perovskite potassium trifluorozincate in Pm$\bar{3}$m
functional: PET-OMAD-S (machine-learned potential)
average volume per atom: 13.3 Å^3/atom
observed: volume 13.29 Å³/atom (diffraction)

alpha-lithium metaaluminate in R$\bar{3}$m, -0.8% isotropic strain within the (11$\bar{2}$0) plane
functional: MACE-MPA-0 (machine-learned potential)
average volume per atom: 8.2 Å^3/atom
observed: unstrained LiAlO2 (P41212): volume 10.43 Å³/atom (345 K, diffraction)

MgCu2-type Pt$_{2}$Y
functional: DFT-r2SCAN
average volume per atom: 18.6 Å^3/atom
observed: volume 18.34 Å³/atom (diffraction)

marcasite-type FeSe2 in Pnnm, at 6 GPa
functional: PET-OMat-S (machine-learned potential)
average volume per atom: 15.9 Å^3/atom
observed: FeSe2 (Pnnm) at ambient pressure: volume 16.52 Å³/atom (198 K, diffraction)

cubic cadmium(II) oxide in Fm$\bar{3}$m
functional: DFT-r2SCAN
average volume per atom: 13.2 Å^3/atom
observed: volume 12.94 Å³/atom (diffraction)

NaYS2 in R-3m
functional: DFT (LDA)
average volume per atom: 21.3 Å^3/atom
observed: volume 22.49 Å³/atom (302 K, diffraction)

cubic Li-Pd-Ga compound LiPdGa$_{2}$ in Fm$\bar{3}$m
functional: DFT (LDA)
average volume per atom: 13.7 Å^3/atom
observed: volume 13.87 Å³/atom (diffraction)

Al2PSb in P-4m2, +0.75% uniaxial strain along [001]
functional: LAK
average volume per atom: 25.4 Å^3/atom

hexagonal diamond silicon in P6$_{3}$/mmc, under 8 GPa
functional: PET-MAD-S 1.6 (machine-learned potential)
average volume per atom: 18.7 Å^3/atom
observed: Si (Fd-3m) at ambient pressure: volume 20.02 Å³/atom (300 K, diffraction)

Li in Im-3m, at 3 GPa
functional: PET-OMAD-S (machine-learned potential)
average volume per atom: 17.0 Å^3/atom
observed: Li (Im-3m) at ambient pressure: volume 21.61 Å³/atom (293 K, diffraction)

cubic lead dichloride in Fm$\bar{3}$m
functional: optB88-vdW
average volume per atom: 29.1 Å^3/atom
observed: PbCl2 (Pnma): volume 25.91 Å³/atom (diffraction)

blue gold (In$_{2}$Au), under 8 GPa
functional: DFT-PBE
average volume per atom: 22.3 Å^3/atom
observed: In2Au (Fm-3m) at ambient pressure: volume 22.91 Å³/atom (diffraction)

Hf2TaWN2 in P4mm
functional: revPBE
average volume per atom: 14.7 Å^3/atom

rock-salt calcium selenide
functional: DFT-PBE
average volume per atom: 26.5 Å^3/atom

YCu in Pm-3m
functional: DFT-r2SCAN
average volume per atom: 20.8 Å^3/atom

2H delafossite silver indium oxide
functional: DFT (LDA)
average volume per atom: 14.1 Å^3/atom
observed: AgInO2 (R-3m): volume 14.63 Å³/atom (diffraction)